{"formula": "Nb-W-Ta compound NbW5Ta2", "sg": "No. 139", "xc": "PET-OMAD-S (machine-learned potential)", "Voigt–Reuss–Hill shear modulus [GPa]": 82.27, "VRH-averaged elastic modulus E [GPa]": 222.1, "elastic tensor component C11 [GPa]": 356.6, "elastic tensor component C12 [GPa]": 191.3, "elastic tensor component C13 [GPa]": 191.1, "elastic tensor component C33 [GPa]": 358.6}
{"formula": "distrontium cuprate (Sr2CuO3)", "sg": "No. 71", "xc": "PET-OMAD-S (machine-learned potential)", "Voigt–Reuss–Hill shear modulus [GPa]": 57.19, "VRH-averaged elastic modulus E [GPa]": 144.8, "Poisson's ratio from the Hill-averaged bulk and shear moduli": 0.266, "speed of sound (longitudinal, polycrystalline) [km s⁻¹]": 5.665, "vt (polycrystal) [km s⁻¹]": 3.197, "Debye temperature ΘD from the average sound velocity [K]": 437.4, "measured": "Debye temperature 448 K (orthorhombic chain cuprate, calorimetric, specific heat)"}
{"formula": "Ba-Cu-Zn compound Ba2CuZn", "sg": "No. 160", "xc": "PET-OMat-S (machine-learned potential)", "Voigt–Reuss–Hill shear modulus [GPa]": 4.64, "VRH-averaged elastic modulus E [GPa]": 11.77, "elastic tensor component C11 [GPa]": 35.76, "elastic tensor component C12 [GPa]": 16.02, "elastic tensor component C13 [GPa]": 0.91, "elastic tensor component C33 [GPa]": 5.02}
{"formula": "NaAg3Cl3Br", "sg": "P4/mmm", "xc": "PET-MAD-S 1.6 (machine-learned potential)", "Voigt–Reuss–Hill shear modulus [GPa]": 10.20, "VRH-averaged elastic modulus E [GPa]": 28.28, "maximum phonon frequency at Γ (simulation cell) [cm⁻¹]": 204.8, "mixing enthalpy with respect to Pm-3m Na4Cl3Br and Pm-3m Ag4Cl3Br [meV atom⁻¹]": -4.589, "Poisson's ratio from the Hill-averaged bulk and shear moduli": 0.386, "speed of sound (longitudinal, polycrystalline) [km s⁻¹]": 3.338}
{"formula": "NaAg3ZrSe4 (sodium silver zirconium selenide)", "sg": "No. 215", "xc": "PET-OMAD-S (machine-learned potential)", "Voigt–Reuss–Hill shear modulus [GPa]": 8.36, "VRH-averaged elastic modulus E [GPa]": 23.19, "elastic tensor component C11 [GPa]": 55.24, "elastic tensor component C12 [GPa]": 23.40, "elastic tensor component C44 [GPa]": 5.27, "Poisson's ratio from the Hill-averaged bulk and shear moduli": 0.386}
{"formula": "PbAg2S2 (lead silver sulfide)", "sg": "No. 164", "xc": "PBEsol", "Voigt–Reuss–Hill shear modulus [GPa]": 21.75, "VRH-averaged elastic modulus E [GPa]": 59.17, "elastic tensor component C11 [GPa]": 99.94, "elastic tensor component C12 [GPa]": 57.84, "elastic tensor component C13 [GPa]": 55.39}
{"formula": "Ag2HfAs2 (silver hafnium arsenide)", "sg": "No. 164", "xc": "PET-OMat-S (machine-learned potential)", "Voigt–Reuss–Hill shear modulus [GPa]": 36.95, "VRH-averaged elastic modulus E [GPa]": 97.60, "elastic tensor component C11 [GPa]": 146.7, "elastic tensor component C12 [GPa]": 72.72, "elastic tensor component C13 [GPa]": 68.75, "elastic tensor component C33 [GPa]": 111.7}
{"formula": "PbTe3", "sg": "P4/mmm", "xc": "PBEsol", "Voigt–Reuss–Hill shear modulus [GPa]": 14.82, "VRH-averaged elastic modulus E [GPa]": 40.45, "elastic tensor component C11 [GPa]": 91.62, "elastic tensor component C12 [GPa]": 67.83, "elastic tensor component C13 [GPa]": 2.84, "elastic tensor component C33 [GPa]": 122.0}
{"formula": "MgZn7S6Se2", "sg": "No. 156", "xc": "PET-OMAD-S (machine-learned potential)", "Voigt–Reuss–Hill shear modulus [GPa]": 28.99, "VRH-averaged elastic modulus E [GPa]": 76.37, "elastic tensor component C11 [GPa]": 112.0, "elastic tensor component C12 [GPa]": 53.86, "elastic tensor component C13 [GPa]": 41.70, "elastic tensor component C33 [GPa]": 129.0}
{"formula": "Sr3Ag2Mg2P4 (strontium silver magnesium phosphide)", "sg": "No. 164", "xc": "PET-OMat-S (machine-learned potential)", "Voigt–Reuss–Hill shear modulus [GPa]": 36.16, "VRH-averaged elastic modulus E [GPa]": 88.98, "elastic tensor component C11 [GPa]": 117.6, "elastic tensor component C12 [GPa]": 38.63, "elastic tensor component C13 [GPa]": 27.92, "elastic tensor component C33 [GPa]": 81.69}
{"formula": "Ag2PtF6 (silver platinum fluoride)", "sg": "No. 148", "xc": "PBEsol", "Voigt–Reuss–Hill shear modulus [GPa]": 5.82, "VRH-averaged elastic modulus E [GPa]": 16.04, "elastic tensor component C11 [GPa]": 46.73, "elastic tensor component C12 [GPa]": 31.75, "elastic tensor component C13 [GPa]": 13.97}
{"formula": "Zr-Sc-Cd compound Zr3ScCd4", "sg": "No. 107", "xc": "MACE-MPA-0 (machine-learned potential)", "Voigt–Reuss–Hill shear modulus [GPa]": 29.18, "VRH-averaged elastic modulus E [GPa]": 75.72, "elastic tensor component C11 [GPa]": 86.26, "elastic tensor component C12 [GPa]": 51.32, "elastic tensor component C13 [GPa]": 50.75, "elastic tensor component C33 [GPa]": 83.58}
{"formula": "Ba2AlGa3Te8 (barium aluminum gallium telluride)", "sg": "No. 111", "xc": "HISS", "Voigt–Reuss–Hill shear modulus [GPa]": 14.20, "VRH-averaged elastic modulus E [GPa]": 35.55, "maximum phonon frequency at Γ (simulation cell) [cm⁻¹]": 337.8, "mixing enthalpy with respect to P4/nbm BaAl2Te4 and P4/nbm BaGa2Te4 [meV atom⁻¹]": -0.078, "Poisson's ratio from the Hill-averaged bulk and shear moduli": 0.252, "speed of sound (longitudinal, polycrystalline) [km s⁻¹]": 2.887}
{"formula": "Hg8Se5Te3", "sg": "No. 156", "xc": "PBEsol", "Voigt–Reuss–Hill shear modulus [GPa]": 13.35, "VRH-averaged elastic modulus E [GPa]": 36.55, "elastic tensor component C11 [GPa]": 65.28, "elastic tensor component C12 [GPa]": 40.89, "elastic tensor component C13 [GPa]": 32.68, "elastic tensor component C33 [GPa]": 76.55}
{"formula": "Ca-La-Y-Zn compound Ca4LaY3Zn4", "sg": "No. 8", "xc": "SevenNet-0 (machine-learned potential)", "Voigt–Reuss–Hill shear modulus [GPa]": 13.59, "VRH-averaged elastic modulus E [GPa]": 36.34, "maximum phonon frequency at Γ (simulation cell) [cm⁻¹]": 154.0, "mixing enthalpy with respect to I4mm CaLaZn and I4mm CaYZn [meV atom⁻¹]": 3.170, "Poisson's ratio from the Hill-averaged bulk and shear moduli": 0.337, "speed of sound (longitudinal, polycrystalline) [km s⁻¹]": 3.720}
{"formula": "Y-Ni-Zn compound YNiZn4", "sg": "No. 187", "xc": "MACE-MPA-0 (machine-learned potential)", "Voigt–Reuss–Hill shear modulus [GPa]": 51.95, "VRH-averaged elastic modulus E [GPa]": 131.0, "elastic tensor component C11 [GPa]": 156.5, "elastic tensor component C12 [GPa]": 63.33, "elastic tensor component C13 [GPa]": 54.28, "elastic tensor component C33 [GPa]": 166.5}